Calculated properties

With PBE, we obtain for Ti2FeCoSb2 (P-4m2, No. 115) a volume of 17.3 Å3/atom.

Calculations on K2NaMnF6 (I4/m, No. 87) with r2SCAN+U yield a formation energy from the elements of -3.02 eV/atom.

With r2SCAN, we obtain for MgCr2Se4 (Fd-3m, No. 227) a maximum atomic magnetic moment μ_max of 2.95 Bohr magnetons and a net magnetization of 0.45 T.

With PBE, we obtain for NaCr3Se3S2 (P21/m) a crystallographic density Dx of 4.45 g/cm³ and an atomization energy per atom of 3.79 eV/atom.

With r2SCAN, we obtain for VRuBe2 (Fm-3m) a formation energy from the elements of -0.15 eV/atom.

Calculations on aluminum oxychloride (AlOCl) (Pmmn, No. 59) with HSE06 yield a volume of 16.7 Å3/atom. In experiments on it, the volume is 16.71 Å³/atom (diffraction).

With r2SCAN, we obtain for Ba3CaRu2O9 (P-3m1, No. 164) a formation energy from the elements of -2.38 eV/atom.

With r2SCAN+rVV10, we obtain for Ra2CdBi2 (Ibam, No. 72) a volume of 42.0 Å3/atom.